Computed values

| crystal | space group | system | theory | remark | result | expt. |
|---|---|---|---|---|---|---|
| (100) alpha-cadmium diphosphide surface | - | - | band alignment in G0W0 (on r²SCAN's bands) | - | E_vac − E_VBM at the G0W0 level 5.45 eV; E_vac − E_CBM (G0W0, most stable face) 3.30 eV | - |
| (001) AlTi4Ge2AsO16 surface | Pmma | against: water | band alignment in G0W0 (on r²SCAN's bands) | - | E_vac − E_VBM at the G0W0 level 8.88 eV; E_vac − E_CBM (G_0W_0) 5.71 eV; G0W0 driving force for photocatalytic hydrogen evolution at pH 7 -1.68 eV; hole driving force for water oxidation (G0W0, pH 7) 3.63 eV; lesser of the hydrogen and oxygen evolution margins in neutral water from single-shot GW -1.68 eV | - |
| (010) Bi2SF4 surface | Cmc21 | - | band alignment in G0W0 (on r²SCAN's bands) | - | E_vac − E_VBM at the G0W0 level 8.35 eV; E_vac − E_CBM (G0W0, most stable face) 5.15 eV | - |
| (100) Al3SbTe3 surface | Pmm2 | - | band alignment in G0W0 (on r²SCAN's bands) | - | E_vac − E_VBM at the G0W0 level 6.05 eV; E_vac − E_CBM (G0W0, most stable face) 4.16 eV | - |
| KBa2PCl2 | P-3m1 | (01-12) surface | band alignment in G0W0 (on r²SCAN's bands) | - | E_vac − E_VBM at the G0W0 level 3.93 eV; E_vac − E_CBM (G0W0, most stable face) 1.23 eV | - |
| (001) RaBa3SrO(O2)4 surface | P4/nmm | - | G0W0 from r²SCAN, with the vacuum from r²SCAN | - | E_vac − E_VBM at the G0W0 level 5.84 eV; E_vac − E_CBM (G_0W_0) 1.10 eV | - |
| (001) Cs4Li3TaAs4 surface | I-42m | - | band alignment in G0W0 (on r²SCAN's bands) | - | E_vac − E_VBM at the G0W0 level 2.04 eV; E_vac − E_CBM (G0W0, most stable face) -0.14 eV | - |
| Nd2NI3 | C2/m | (20-1) surface | band alignment in G0W0 (on r²SCAN's bands) | 4f levels left out | E_vac − E_VBM at the G0W0 level 6.81 eV; E_vac − E_CBM (G0W0, most stable face) 4.37 eV | - |
| (010) Cs6Li5AlAs2Te2S2 surface | Pccm | - | band alignment in G0W0 (on r²SCAN's bands) | - | E_vac − E_VBM at the G0W0 level 2.50 eV; E_vac − E_CBM (G0W0, most stable face) -0.44 eV | - |
| (11-1) InGa3(BO3)4 surface | C2/c | - | band alignment in G0W0 (on r²SCAN's bands) | - | E_vac − E_VBM at the G0W0 level 9.79 eV; E_vac − E_CBM (G0W0, most stable face) 3.93 eV | - |
| (001) BeCrV5B7As2O32 surface | P2 | - | band alignment in G0W0 (on r²SCAN's bands) | from the mean of two faces 1.4 eV apart | E_vac − E_VBM at the G0W0 level 10.43 eV; E_vac − E_CBM (G0W0, most stable face) 6.02 eV | - |
| (11-20) (H3O)HgF3 surface | R3c | - | band alignment in G0W0 (on r²SCAN's bands) | - | E_vac − E_VBM at the G0W0 level 9.99 eV; E_vac − E_CBM (G0W0, most stable face) 4.96 eV | - |
| (100) Li2Ca(CO3)2·2H2O surface | P21/c | - | band alignment in G0W0 (on r²SCAN's bands) | - | E_vac − E_VBM at the G0W0 level 8.27 eV; E_vac − E_CBM (G_0W_0) -0.57 eV | - |
| (100) silicon surface | - | - | band alignment in G0W0 (on r²SCAN's bands) | - | E_vac − E_VBM at the G0W0 level 5.80 eV; E_vac − E_CBM (G0W0, most stable face) 4.48 eV | ionisation energy = 5.11 eV (single crystal, (100) face, photoelectric yield threshold), electron affinity = 3.83 eV ((100) face, angle-resolved UPS) |
| (001) ordered Cd0.125Zn0.875P2 surface | C2 | - | band alignment in G0W0 (on r²SCAN's bands) | from the mean of two faces 0.3 eV apart | E_vac − E_VBM at the G0W0 level 5.46 eV; E_vac − E_CBM (G0W0, most stable face) 3.37 eV | - |
| (0001) PbSb2(PO4)2(P2O7)2 surface | R-3 | - | band alignment in G0W0 (on r²SCAN's bands) | - | E_vac − E_VBM at the G0W0 level 12.08 eV; E_vac − E_CBM (G0W0, most stable face) 8.61 eV | - |
| Al4(P2S6)3 | C2 | (001) surface | band alignment in G0W0 (on r²SCAN's bands) | - | E_vac − E_VBM at the G0W0 level 7.47 eV; E_vac − E_CBM (G0W0, most stable face) 3.65 eV | - |
| (0001) PtSb2(PO4)2(P2O7)2 surface | R-3 | - | band alignment in G0W0 (on r²SCAN's bands) | - | E_vac − E_VBM at the G0W0 level 12.01 eV; E_vac − E_CBM (G0W0, most stable face) 8.18 eV | - |
| (001) (H3O)Ti2O3(HF)F3·2H2O surface | P-1 | - | band alignment in G0W0 (on r²SCAN's bands) | - | E_vac − E_VBM at the G0W0 level 10.81 eV; E_vac − E_CBM (G0W0, most stable face) 5.53 eV | - |
| (01-14) RbLi2Sc3O6 surface | P-3m1 | - | band alignment in G0W0 (on r²SCAN's bands) | - | E_vac − E_VBM at the G0W0 level 6.03 eV; E_vac − E_CBM (G_0W_0) 0.06 eV | - |
| (001) Nb3VO6(SO4)4 surface | P1 | - | band alignment in G0W0 (on r²SCAN's bands) | - | E_vac − E_VBM at the G0W0 level 10.93 eV; E_vac − E_CBM (G_0W_0) 7.28 eV | - |
| Mg2V2O7 | P-3 | (0001) surface | band alignment in G0W0 (on r²SCAN's bands) | a learned potential puts a cut that couldn't be used 0.22 J/m² lower | E_vac − E_VBM at the G0W0 level 10.53 eV; E_vac − E_CBM (G_0W_0) 6.71 eV | - |
| (0001) As2Te2Se surface | R-3m | - | band alignment in G0W0 (on r²SCAN's bands) | - | E_vac − E_VBM at the G0W0 level 5.24 eV; E_vac − E_CBM (G_0W_0) 4.57 eV; G0W0 hole injection barrier from InP at the lowest-energy surface -0.74 eV; minimum carrier injection barrier from InP in G0W0 -0.74 eV; G₀W₀ CBO vs. InP at the lowest-energy facet -0.04 eV | - |
| (010) ZnGaOF3 surface | Pmn21 | - | band alignment in G0W0 (on r²SCAN's bands) | - | E_vac − E_VBM at the G0W0 level 9.85 eV; E_vac − E_CBM (G0W0, most stable face) 4.02 eV | - |